DFT results

BiSc$_{8}$SbTe$_{6}$ (space group Fmm2), +2% uniaxial deformation along [010] by r2SCAN meta-GGA → density of states within about 0.4 eV of the Fermi level 0.637 states/eV per atom, energy relative to the unstrained cell 2.444 meV/atom, uniaxial stress, positive in tension 1.344 GPa
TaCo2 (space group Fd-3m) by DFT (PBEsol) → density of states within about 0.2 eV of the Fermi level 1.400 states/eV per atom, spin polarisation near the Fermi level -16.27 %, largest spin moment on one atom 0.308 μB
NaCdI3 (space group R-3) by MACE-MPA-0 (machine-learned potential) → shear modulus (Hill average) 4.72 GPa, Young's modulus (Hill average) 12.94 GPa, elastic constant C11 25.38 GPa, elastic constant C12 14.75 GPa, elastic constant C13 12.03 GPa, elastic constant C33 22.23 GPa
FeSrBa$_{2}$O$_{6}$ (space group I4/m) by r²SCAN+SOC → magnetic moment 0.40 μB/atom
CsGaCdCl6 (space group P312) by PBEsol+D3(BJ) → computed smallest direct gap 3.603 eV
GaInAg$_{4}$B$_{2}$S$_{8}$ (space group C2) by DFT (PBEsol) → volume 18.9 Å³/atom
Si$_{2}$H$_{2}$Cl$_{4}$ (space group P2$_{1}$/c), +1.5% uniaxial deformation along [001] by LAK (remark: doubtful) → electron effective mass 1.83 m_e
GaZnLa (space group C2/m) by HSE06 hybrid DFT → density of states within about 0.2 eV of the Fermi level 0.330 states/eV per atom
YGa$_{2}$ScN$_{4}$ (space group Pmm2) by MACE-MPA-0 (machine-learned potential) → formation energy -0.92 eV/atom
VCsS$_{2}$O$_{8}$ (space group C2/m) by HSE06 hybrid DFT → magnetic moment 0.17 μB/atom
BAlN$_{2}$ (space group Pca2$_{1}$), -3% equibiaxial strain in (001) by DFT-LDA → computed band gap 4.50 eV
Sn$_{3}$VSe$_{8}$ (space group P-3m1), -1.5% equibiaxial strain in (0001) by rev-vdW-DF2 → lattice constant a 3.731 Å, lattice constant c 24.23 Å, density 5.907 g/cm³, mean distance to the nearest neighbour 2.674 Å, shortest distance from Sn to its first shell of neighbours 2.710 Å, longest distance from Sn to its first shell of neighbours 2.711 Å
In$_{5}$Zr$_{4}$Zn (space group P4/mmm) by vdW-DF3-opt2 → computed band gap 0.00 eV
PtZr$_{2}$HfS$_{8}$ (space group P2/m) by rev-vdW-DF2 → volume 21.1 Å³/atom
InPt$_{2}$Zr (space group Fm-3m) by HSE06 hybrid DFT → density of states within about 0.4 eV of the Fermi level 0.468 states/eV per atom
Pb$_{2}$GeCl$_{6}$ (space group R-3m) by rVV10 → electron effective mass 0.72 m_e
HgPbSe$_{2}$ (space group Amm2), under 1 GPa pressure by r²SCAN+rVV10 → density of states within about 0.2 eV of the Fermi level 0.263 states/eV per atom, mean Fermi velocity 4.458 10⁵ m/s
CoIn2 (space group Fddd), at 10 GPa by vdW-DF-cx → density of states within about 0.4 eV of the Fermi level 0.862 states/eV per atom
P (space group P2/m) by HSE06+D3(BJ) → volume 18.1 Å³/atom [measured: P (Cmce): volume 19.03 Å³/atom (293 K, diffraction)]
IrYP (space group P-6m2) by r2SCAN meta-GGA → volume 18.9 Å³/atom
Co$_{2}$KF$_{5}$ (space group Imma) by PBE+U → lattice constant a 6.153 Å, lattice constant b 7.423 Å, lattice constant c 10.69 Å
Ce$_{2}$NOCl (space group P2$_{1}$/m) by DFT (PBEsol) → magnetic moment 0.40 μB/atom
MnCdAl2 (space group I4/mmm) by DFT-LDA → formation energy 0.03 eV/atom
SnCa$_{2}$O$_{4}$ (space group Pbam), ε$_{biax}$ = +3% in the (010) plane, all other strains zero by DFT (PBEsol) → computed smallest direct gap 2.513 eV [measured: unstrained SnCa2O4 (Pbam): band gap 5.05 eV]